{"compound": "low cristobalite (silica)", "system": "(001) slab, film thickness 5.3 Å", "method": "HSE06@PBE", "calculated minimum vertical band gap [eV]": 5.281, "experiment": "bulk SiO2 (P42/mnm): optical gap 8.75 eV (single crystal, 290 K, optical absorption threshold)"}
{"compound": "monoclinic hafnia(010) slab", "space_group": "#14", "system": "film thickness 5.2 Å", "method": "GGA-PBE", "average nearest-neighbor distance ⟨dNN⟩ [Å]": 1.973, "film thickness measured between the outermost atomic centers [Å]": 4.134, "shortest interatomic distance d_min [Å]": 1.926}
{"compound": "ordered Cd0.4Zn0.6S", "space_group": "#160", "method": "PET-OMat-S (machine-learned potential)", "atomic volume [Å³/atom]": 22.5}
{"compound": "ordered Mg0.5Zn0.5O(010) slab", "space_group": "#26", "system": "film thickness 17.0 Å", "method": "GGA-PBE", "valence band maximum below the vacuum level [eV]": 6.32}
{"compound": "spinel tin nitride", "space_group": "#227", "system": "neutral point defect V(Sn) (6-fold site), supercell of 28 atoms", "method": "GGA-PBE", "average outward relaxation of the first-neighbor shell around the defect [Å]": 0.157, "maximum change in position of a host atom [Å]": 0.165}
{"compound": "AlGaI6O18", "space_group": "P3", "method": "r2SCAN+D3(BJ)-ATM", "average electronic part of the relative permittivity": 3.873, "direction-averaged n(0)": 1.968, "refractive index difference ne − no": -0.098}
{"compound": "Nb2MoSi6", "space_group": "#21", "method": "GGA-PBEsol", "DOS within ~0.4 eV of EF [states/eV per atom]": 0.324}
{"compound": "GaAlO3(11-20) slab", "space_group": "#161", "system": "film thickness 7.3 Å", "method": "PBE+D3(BJ)", "calculated minimum vertical band gap [eV]": 2.268, "experiment": "GaAlO3 (alloy, R-3c): band gap 6.45 eV (film, XPS energy-loss onset)"}
{"compound": "MoReS4", "space_group": "#8", "system": "two-dimensional (2D) nanosheet, 2-layer", "method": "DFT-LDA", "vacuum work function [eV]": 4.68}
{"compound": "Na2TaNbO6", "space_group": "#160", "method": "GGA-PBEsol", "mass per unit volume [g/cm3]": 5.605, "lattice constant a [Å]": 5.575, "unit cell dimension c [Å]": 13.73, "average bond length from Na to its 12 closest atoms [Å]": 2.800}
{"compound": "α-AlF3", "space_group": "R-3c", "system": "neutral Al interstitial, 32-atom cell", "method": "r2SCAN0", "calculated largest Eg near the Fermi energy [eV]": 5.134, "calculated ε(lowest unoccupied) − ε(highest occupied) [eV]": 3.122, "total spin moment per cell [μ_B]": 1, "largest local magnetic moment (spin contribution) [μ_B]": 0.113, "experiment": "undoped AlF3 (R-3c): band gap 11.0 eV (approximate value)"}
{"compound": "zinc-blende gallium phosphide", "method": "PET-OMat-S (machine-learned potential)", "atomic volume [Å³/atom]": 20.9, "experiment": "volume 20.24 Å³/atom (diffraction)"}
{"compound": "ordered Zr0.5Ti0.5Si2(110) slab", "space_group": "#22", "system": "film thickness 8.6 Å", "method": "GGA-PBE", "specific surface energy [J/m2]": 1.98}
{"compound": "trigonal BaSi2", "space_group": "P-3m1", "system": "(11-20) surface, 6.1 Å film", "method": "RPBE", "DOS within ~0.2 eV of EF [states/eV per atom]": 0.578}
{"compound": "In2GaAl2Sb5", "space_group": "#8", "system": "point defect Hg(In) (site 1 of 2), x_Hg = 16.7%", "method": "r2SCAN meta-GGA", "lattice constant a [Å]": 14.82, "b lattice parameter [Å]": 4.438, "unit cell dimension c [Å]": 10.94, "mean dopant-site bond length (CN = 4) [Å]": 2.788, "volumetric strain based on volume per atom [%]": -0.370}
{"compound": "aluminum oxyfluoride", "space_group": "#59", "system": "two-dimensional (2D) nanosheet, 1L", "method": "PBE+D3(BJ)", "cleavage energy Ecl [J/m2]": 0.29}
{"compound": "Sr2Ca2Bi2O(100) slab", "space_group": "#44", "system": "film thickness 4.8 Å", "method": "GGA-PBEsol", "average nearest-neighbor distance ⟨dNN⟩ [Å]": 2.675, "film thickness measured between the outermost atomic centers [Å]": 4.363, "shortest interatomic distance d_min [Å]": 2.193}
{"compound": "Ta2NbCr3N6", "space_group": "#157", "method": "PET-OMat-S (machine-learned potential)", "atomic volume [Å³/atom]": 12.0}
{"compound": "alpha-cristobalite-like carbon dioxide(100) slab", "system": "film thickness 10.2 Å", "method": "r2SCAN meta-GGA", "electron affinity [eV]": 3.91}
{"compound": "vanadium disulfide", "space_group": "#164", "system": "two-dimensional (2D) nanosheet, 2-layer", "method": "DFT-LDA", "vacuum work function [eV]": 5.76}
{"compound": "SnPtS4(110) slab", "space_group": "#74", "system": "film thickness 10.2 Å", "method": "PBE0@PBE", "calculated minimum vertical band gap [eV]": 2.051}
{"compound": "Ta2VC3(001) slab", "space_group": "#71", "system": "film thickness 18.6 Å", "method": "DFT-LDA", "remark": "doubtful: it includes the strain energy of another functional's geometry", "specific surface energy [J/m2]": 3.98}
{"compound": "WGeSi(110) slab", "space_group": "#123", "system": "film thickness 4.6 Å", "method": "GGA-PBE", "remark": "doubtful", "DOS within ~0.2 eV of EF [states/eV per atom]": 0.641}
{"compound": "Al3P2As(11-20) slab", "space_group": "#156", "system": "film thickness 3.9 Å", "method": "HSE06 hybrid DFT", "calculated minimum vertical band gap [eV]": 3.033}